DFT results

| compound | symmetry | system | measured | functional | remark | result |
|---|---|---|---|---|---|---|
| SrAg4As2 | R-3m, rhombohedral | (10-11) surface plane, film thickness 7.9 Å | - | DFT (PBE) | - | work function 3.76 eV |
| RbLi4La | P6/mmm | - | - | DFT (PBEsol) | without LO-TO splitting | highest optical phonon frequency at Γ 309 cm^-1 |
| FePtNi2 | Imma, orthorhombic | (110) surface plane, film thickness 4.2 Å | - | DFT (PBEsol) | - | mean nearest-neighbour distance 2.445 Å; film thickness measured between the outermost atomic centers 2.197 Å; minimum atomic pair distance r_min 2.410 Å |
| C40 WSi2 | - | (0001) surface plane, film thickness 4.4 Å | - | DFT (PBEsol) | - | mean nearest-neighbour distance 2.530 Å; film thickness measured between the outermost atomic centers 2.405 Å; minimum atomic pair distance r_min 2.530 Å |
| TiSe | Pnma, orthorhombic | (001) surface plane, film thickness 6.2 Å | - | DFT (PBEsol) | - | γ_surf 1.03 J/m^2 |
| cuprite Cu2O | - | (111) surface plane, film thickness 7.3 Å | ionisation energy = 5.54 eV (cuprite, simple cubic, (111) face, 300 K, photoemission with 6 eV laser light) | HSE03 | doubtful: the step to a band edge, which was taken from another method's bands, may not hold here | ionisation energy 5.57 eV |
| AgAl5 | C2/m, monoclinic | - | - | DFT (PBEsol) | - | electronic density of states near the Fermi level (within about 0.2 eV) 0.348 states/eV per atom |
| HfSnS4 | P-3m1, trigonal | Bi replacing Sn, 1 in every 4 substituted | - | DFT (PBE) | doubtful | M_tot per cell 0.102 μ_B; maximum spin magnetic moment on a single atom 0.011 μ_B |
| CrMnAlSb | P2_1, monoclinic | - | - | DFT (PBE) | - | magnetic moment 0.77 μB per atom |
| SnGeSi6O16 | C2, monoclinic | neutral vacant O site (site 4 of 8), 24-atom host supercell | - | DFT (r2SCAN) | - | greatest distance moved by any host atom 0.492 Å |
| Mo2C | Pbcn, orthorhombic | (010) surface plane, film thickness 6.1 Å | Mo2C (phase not stated): work function = 4.74 eV | DFT (PBEsol) | - | work function 3.92 eV |
| CaMgF4 | P4/mmm | Si substituting for Ca, 1 in 4 | - | HSE06@PBE | - | computed largest eigenvalue gap in the neighborhood of the Fermi level 5.767 eV; computed HOMO-LUMO energy gap ΔEHL 5.767 eV |